DFT results

Formula & Symmetry & Functional & Remark & Result & observed \\
\hline
triclinic Hg₄H₂ClF₂ & P1̄, no. 2 & r2SCAN+rVV10 & - & average volume per atom 19 Å^3/atom & - \\
CaSc2O4 & Fd-3m & r²SCAN & - & average volume per atom 13 Å^3/atom & CaSc2O4 (Pnma): volume 12.20 Å³/atom (diffraction) \\
monoclinic Sr₃W₂O₉ & C2/c, no. 15 & an optimally tuned hybrid (PBE-based) & - & short-range HFX fraction α_SR (tuned) 23.9 %; Wannier function spread (tuning orbital) 1.24 Å² & - \\
tetragonal lithium tetrachlorozincate (Li₂ZnCl₄) & I4̄2m, no. 121 & r²SCAN & - & heat of formation -1.8 eV per atom & - \\
α-sodium ferrite & - & r2SCAN+U & - & density 4.33 g/cm3 & NaFeO2 (phase not stated): density 4.05 g/cm³ \\
trigonal Cd₃Ti₄S₈Cl₆ & P3̄, no. 147 & r2SCAN+D4 & - & heat of formation -1.5 eV per atom & - \\
tetragonal NaGaTe₂ & I4̄2d, no. 122 & r2SCAN+rVV10 & - & computed minimum direct band gap 1.97 eV & - \\
YScAu2Sn2 & P-4m2 & HSE & - & computed band gap 0.2 eV & - \\
NaMgN & P4/nmm & r2SCAN+rVV10 with independent particles and r2SCAN+rVV10's gap, where absorption reaches 1 per μm & by direct transitions alone, 0.07 eV above the indirect gap & threshold energy hν for an absorption coefficient of 1 per micron 1.48 eV & - \\
KFeF3 & Ibam & r2SCAN+U & - & density 3.61 g/cm3; decomposition energy (negative if stable) -25 meV per atom & - \\
tetragonal TaSiTe & P4/nmm, no. 129 & phonons alone in r2SCAN, at 300 K & - & mean free path of conduction electrons at 300 K with the r2SCAN meta-GGA 7.7 nm & - \\
cubic PdSbTe & P2₁3, no. 198 & r²SCAN & - & resistivity ρ at 300 K 29 μΩ·cm & - \\
rhombohedral ScZrP₂ & R3̄m, no. 166 & r²SCAN & - & density 4.43 g/cm3; decomposition energy (negative if stable) 7 meV per atom; cohesive energy 5.75 eV per atom; N(E_F) 0.38 per eV per atom & - \\
rhombohedral HgPtO & R3m, no. 160 & optB86b-vdW & - & heat of formation 0.2 eV per atom & - \\
tetragonal LiPb₂Br₅ & I4/mcm, no. 140 & r2SCAN+rVV10 & - & total magnetic moment per atom 0.0 μ_B/atom & - \\
SrCu2SiSe4 & I222 & HSE & - & computed minimum direct band gap 1.30 eV & - \\